DFT results

| Crystal | Symmetry | System | Method | Remark | Result | experiment |
|---|---|---|---|---|---|---|
| Mn5 Si3 | P6<sub>3</sub>/mcm | biaxially strained by -3% in the (0001) plane | r2SCAN | - | DOS within ~0.4 eV of E<sub>F</sub> 0.939 states/eV per atom; strain energy E<sub>s</sub> 35.75 meV per atom; half-trace of the in-plane stress tensor (compression negative) -17.49 GPa | - |
| anatase titanium dioxide | I4<sub>1</sub>/amd | uniaxial strain ∥ [110]: -1% | PET-OMat-S+D3(BJ) (machine-learned potential) | - | lowest zone-centre optic mode frequency (negative when imaginary) 116.4 cm-1 | - |
| Ba1 Fe2 O6 Zr1 | R3 | - | PBE | doubtful: it includes the strain energy of another functional's geometry | E<sub>form</sub> -2.2 eV/atom | - |
| β-Ga2O3 | C2/m | +4.5% uniaxial strain along [100], other dimensions held | HSE06@PBE | - | calculated minimum direct band gap 3.617 eV | unstrained Ga2O3 (β, C2/m): smallest direct gap 4.9 eV (ARPES) |
| F4 Hg1 Rb2 | I4/mmm | external pressure of 0.5 GPa | AM05 | - | harmonic average of the effective mass of holes over crystal directions 0.831 m_0 | - |
| Ta3SiC4 | P-43m | - | PET-OMat-S (machine-learned potential) | - | Hill-averaged shear modulus G<sub>H</sub> 55.35 GPa; Young's modulus E in the Hill approximation 151.9 GPa; stiffness matrix element C11 251.1 GPa; stiffness matrix element C12 172.4 GPa; stiffness matrix element C44 69.58 GPa | - |
| YSc2In3N6 | P3m1 | - | LDA | doubtful: it includes the strain energy of another functional's geometry | E<sub>form</sub> -1.1 eV/atom | - |
| rock-salt ZrN | Fm-3m | +1.5% uniaxial strain along [001] | PBEsol | - | cell volume per atom 12 Å³/atom | unstrained ZrN (Fm-3m): volume 11.99 Å³/atom (diffraction) |
| Ag2 Ni1 Sn1 | P4/nmm | biaxially strained by -1.5% in the (001) plane | PET-OMAD-S (machine-learned potential) | - | cell volume per atom 16 Å³/atom | - |
| Cs1 F2 Na1 | R-3m | - | PBE | - | calculated minimum direct band gap 5.478 eV | - |
| ScTaO4 | Cmmm | -2% biaxial strain in the (100) plane | MACE-MPA-0 (machine-learned potential) | - | strain energy E<sub>s</sub> 14.42 meV per atom; half-trace of the in-plane stress tensor (compression negative) -9.958 GPa | - |
| BiSbTe3 | P21/m | - | r2SCAN+D3(BJ) | - | cell volume per atom 34 Å³/atom | - |
| monoclinic silver orthovanadate | - | - | r2SCAN | - | magnetic moment per atom 0.0 Bohr magnetons per atom | - |
| Ca1 Ge1 O6 Sn2 | P4/mmm | - | MACE-MPA-0 (machine-learned potential) | - | E<sub>form</sub> -1.7 eV/atom | - |
| Ga3 Pt4 Zn3 | P2/m | biaxially strained by +0.8% in the (001) plane | PET-OMAD-S (machine-learned potential) | - | cell volume per atom 16 Å³/atom | - |
| Bi1 La2 O6 Sc1 | Fm-3m | - | r2SCAN | - | density ρ 6.786 g/cm³; mean nearest-neighbour (NN) spacing 2.241 Å; length of lattice vector a 8.502 Å; mean Bi-site bond distance (CN = 6) 2.226 Å | - |
| cubic SrSnO3 | Pm-3m | -1% uniaxial strain along [001] | PBEsol | - | relative permittivity ε<sub>r</sub> (electronic contribution, averaged over directions) 4.480; isotropically averaged refractive index n(λ → ∞) 2.117 | - |
| Mo1 S2 Se2 Ti1 | P-6m2 | - | PBE+D3(BJ) | - | DOS within ~0.2 eV of E<sub>F</sub> 0.209 states/eV per atom | - |
| H12 Mo1 Pb2 Pt1 | C2/m | - | PBE | - | DOS within ~0.4 eV of E<sub>F</sub> 0.102 states/eV per atom; spin polarization around the Fermi energy -1.42 % | - |
| AgGaSSe | - | sheet | HSEsol | doubtful: this k-mesh is coarse for a metal | WF 5.6 eV | - |
| Ga1 In1 S2 | P-6m2 | - | PBE+rVV10L | - | electron band mass 0.16 m_0 | - |
| S5 Se3 Ti1 Zr3 | P3m1 | - | HSEsol | - | calculated minimum direct band gap 1.005 eV | - |
| V | Im-3m | at 10 GPa | PBE | - | DOS within ~0.2 eV of E<sub>F</sub> 1.682 states/eV per atom; avg. Fermi velocity v<sub>F</sub> 4.145 10⁵ m/s; ħω_p (directional average) 8.518 eV; mean ρ<sub>0</sub> × λ over crystal directions 3.336 10⁻¹⁶ Ω m² | V (Im-3m) at ambient pressure: plasma energy 5.29 eV (from infrared Drude fit, optical) |
| B2 TiRu | Pm-3m | - | PBEsol | - | DOS within ~0.2 eV of E<sub>F</sub> 0.267 states/eV per atom; avg. Fermi velocity v<sub>F</sub> 6.651 10⁵ m/s | - |